1. wurtz-stannite Cu2CdSiS4, under an applied pressure of 2.5 GPa: PBEsol median energy of the optical transitions 5.210 eV
2. C8H6Te2 in P21/c, under an applied pressure of 0.5 GPa: rVV10 hole mass (harmonic mean over directions) 0.936 m_e
3. zirconium titanium tungsten nitride Zr2TiWN4 in C2/m: rMS-RPBEl (remark: doubtful: it includes the strain energy of another functional's geometry) energy of formation -1.14 eV/atom
4. potassium rhodium fluoride KRhF6 in R-3, (10-10) biaxial strain, ε = +2%: r²SCAN largest spin moment on one atom 1.262 μB, energy relative to the unstrained cell 0.016 meV/atom, mean in-plane stress, positive in tension 0.737 GPa
5. intermetallic RuCu3Al8 in C222: r²SCAN longest distance from Cu to its first shell of neighbours 2.603 Å
6. intermetallic Gd2Rh3Al in R-3m, under an applied pressure of 2.5 GPa: PBEsol+U+SOC density of states within about 0.2 eV of the Fermi level 0.434 states/eV per atom, largest spin moment on one atom 6.894 μB, largest orbital moment on one atom, in size 0.009 μB
7. magnesium hafnium nitride MgHfN2 in P3m1, (11-20) biaxial strain, ε = -1%: HSE06 theoretical smallest direct gap 4.444 eV, energy relative to the unstrained cell 3.084 meV/atom, mean in-plane stress, positive in tension -4.047 GPa
8. chromium silicide CrSi in P21/c, -2% uniaxial strain parallel to [100]: r²SCAN lattice constant a 4.381 Å, lattice constant b 4.461 Å, lattice constant c 5.323 Å, density 5.731 g/cm³, mean distance to the nearest neighbour 2.352 Å, shortest distance from Si to its first shell of neighbours 2.352 Å; vs measured: unstrained CrSi (P213): density 5.43 g/cm³ (pycnometry)
9. C17H10FN3O2 in P-1, at 4.5 GPa: evGW0@r2SCAN theoretical band gap 3.92 eV
10. V3InO7 in P21/m: PBE+U net moment 0.36 μB/atom
11. Y5Mo2O12 in C2/m, +3% uniaxial strain along [100]: SevenNet-0 (machine-learned potential) volume 13.8 Å³/atom; vs measured: unstrained Y5Mo2O12 (C2/m): volume 13.10 Å³/atom (diffraction)
12. Fe2Al3 in P-3m1: PBEsol (remark: not the ground state) lowest optical phonon at the zone centre (negative if imaginary) 125.7 cm⁻¹
13. Ti2PtNiCu2Al2 in P-4m2: PBEsol volume 13.4 Å³/atom
14. intermetallic Co5RuAl6 in Cmmm: r²SCAN volume 11.6 Å³/atom
15. intermetallic Ir6ZnAl5 in Cmmm: PET-MAD-S 1.6 (machine-learned potential) bulk modulus 217 GPa
16. intermetallic CrFe2Al in P4/mmm: r²SCAN energy of formation 0.14 eV/atom
17. HgGa4As4S in R3m, (10-10) biaxial strain, ε = -1.2%: PBEsol theoretical band gap 0.28 eV
18. bismuth selenide Bi2Se3 in P-3m1: rev-vdW-DF2 bulk modulus 31 GPa; vs measured: Bi2Se3 (rhombohedral tetradymite, R-3m): bulk modulus 53 GPa (300 K, high-pressure powder XRD)
19. intermetallic Mo3Pt5 in Pmm2, +1.2% uniaxial strain parallel to [100]: PBEsol volume 15.1 Å³/atom
20. cubic perovskite SrNiO3: MN15-L (remark: doubtful) largest spin moment on one atom 0.648 μB
21. BaZrN2 in I-42d: LDA mean electron mass 0.41 m_e
22. Mg2SnSiN4 in I-42m: optB88-vdW hole mass (harmonic mean over directions) 1.413 m_e
23. magnesium cobalt iron boride MgCoFe2B in P4/mmm: PBEsol (remark: doubtful: the cell is unstable against strain in DFT) elastic constant C44 63.43 GPa, Poisson's ratio (Hill average) 0.283, longitudinal speed of sound in a polycrystal 6.971 km/s, transverse speed of sound in a polycrystal 3.837 km/s, elastic Debye temperature 567.9 K
24. intermetallic Zr3Pd2NiAl3 in P-62m, +1% uniaxial strain parallel to [11-20]: r²SCAN density of states within about 0.2 eV of the Fermi level 0.392 states/eV per atom, energy relative to the unstrained cell 0.694 meV/atom, uniaxial stress, positive in tension 1.469 GPa